Calculated properties

MgAgSn (No. 216) by PET-MAD-S 1.6 (machine-learned potential) (remark: without LO-TO splitting) -> highest zone-center phonon frequency 198 cm⁻¹
BaPd₂SnSb (No. 11) by PET-OMat-S (machine-learned potential) (remark: without LO-TO splitting) -> highest zone-center phonon frequency 157 cm⁻¹
LaCuO₃ (No. 40) by DFT (PBEsol) (remark: without LO-TO splitting) -> highest zone-center phonon frequency 651 cm⁻¹
ZrTiSi (No. 139) by PET-OMAD-S (machine-learned potential) (remark: without LO-TO splitting) -> highest zone-center phonon frequency 338 cm⁻¹
CuCoS₂ (No. 166) by MACE-MPA-0 (machine-learned potential) (remark: without LO-TO splitting) -> highest zone-center phonon frequency 355 cm⁻¹
FeCo2Ni2 (R3m) by MEAM (force field) (remark: without LO-TO splitting) -> highest zone-center phonon frequency 294 cm⁻¹
NiAgCu3 (R3m) by PET-OMat-S (machine-learned potential) (remark: without LO-TO splitting) -> highest zone-center phonon frequency 257 cm⁻¹
Na₂PtTe₂ (No. 36) by DFT (PBEsol) (remark: without LO-TO splitting) -> highest zone-center phonon frequency 191 cm⁻¹
RhPdBi4 (P4/mmm) by PET-MAD-S 1.6 (machine-learned potential) (remark: without LO-TO splitting) -> highest zone-center phonon frequency 126 cm⁻¹
Hf₂Co₄Ga₃ (No. 12) by DFT (PBEsol) (remark: without LO-TO splitting) -> highest zone-center phonon frequency 273 cm⁻¹
ScHfSn (No. 129) by DFT (PBEsol) (remark: without LO-TO splitting) -> highest zone-center phonon frequency 202 cm⁻¹
YScSe2 (R3m) by DFT (PBEsol) (remark: without LO-TO splitting) -> highest zone-center phonon frequency 252 cm⁻¹
Pd4Au2Cu5 (C2/m) by PET-OMat-S (machine-learned potential) (remark: without LO-TO splitting) -> highest zone-center phonon frequency 200 cm⁻¹
CoVS₃ (No. 11) by SevenNet-0 (machine-learned potential) (remark: without LO-TO splitting) -> highest zone-center phonon frequency 363 cm⁻¹
TaPd₂ (No. 139) by DFT (PBEsol) (remark: without LO-TO splitting) -> highest zone-center phonon frequency 218 cm⁻¹
Ir₃PtGa₄ (No. 123) by MACE-MPA-0 (machine-learned potential) (remark: without LO-TO splitting) -> highest zone-center phonon frequency 216 cm⁻¹
KN₃ (No. 166) by DFT (PBEsol) (remark: without LO-TO splitting) -> highest zone-center phonon frequency 2153 cm⁻¹ [experiment: KN3 (I4/mcm): highest zone-centre phonon = 2002 cm⁻¹ (infrared)]
InGa₂B₂P₅ (No. 160) by PET-OMAD-S+D3(BJ) (machine-learned potential) (remark: without LO-TO splitting) -> highest zone-center phonon frequency 728 cm⁻¹
Ni₃Cu₂Al (No. 164) by EAM (force field) (remark: without LO-TO splitting) -> highest zone-center phonon frequency 339 cm⁻¹
PdAu₄Ag₃ (No. 139) by PET-OMat-S (machine-learned potential) (remark: without LO-TO splitting) -> highest zone-center phonon frequency 157 cm⁻¹
Hf₆ZnSn₂ (No. 189) by DFT (PBEsol) (remark: without LO-TO splitting) -> highest zone-center phonon frequency 232 cm⁻¹
Ca₂CuFeO₃Se (No. 129) by DFT (PBEsol) (remark: without LO-TO splitting) -> highest zone-center phonon frequency 615 cm⁻¹
SrCaCr₂O₈ (No. 119) by DFT (PBEsol) (remark: without LO-TO splitting) -> highest zone-center phonon frequency 930 cm⁻¹
YNbO₄ (No. 13) by MACE-MPA-0 (machine-learned potential) (remark: without LO-TO splitting) -> highest zone-center phonon frequency 756 cm⁻¹ [experiment: YNbO4 (M fergusonite (monoclinic), C2/c): highest zone-centre phonon = 832 cm⁻¹ (Raman-active modes only, Raman spectroscopy)]
Sr2Ca3Zn2 (C2/m) by DFT (PBEsol) (remark: without LO-TO splitting) -> highest zone-center phonon frequency 161 cm⁻¹
Fe₂Te (No. 164) by rVV10 (remark: without LO-TO splitting) -> highest zone-center phonon frequency 266 cm⁻¹
MgHgS₂ (No. 8) by DFT (PBEsol) (remark: without LO-TO splitting) -> highest zone-center phonon frequency 340 cm⁻¹
Ba₂ZnNAs (No. 11) by DFT (PBEsol) (remark: without LO-TO splitting) -> highest zone-center phonon frequency 541 cm⁻¹
WPtAu (P4/nmm) by DFT (PBEsol) (remark: without LO-TO splitting) -> highest zone-center phonon frequency 219 cm⁻¹
Sc₅Co₄Cu (No. 123) by SevenNet-l3i5 (machine-learned potential) (remark: without LO-TO splitting) -> highest zone-center phonon frequency 291 cm⁻¹
Hf₂Au₂In (No. 136) by DFT (PBEsol) (remark: without LO-TO splitting) -> highest zone-center phonon frequency 183 cm⁻¹
Fe₂CoB₂ (No. 127) by DFT (PBEsol) (remark: without LO-TO splitting) -> highest zone-center phonon frequency 712 cm⁻¹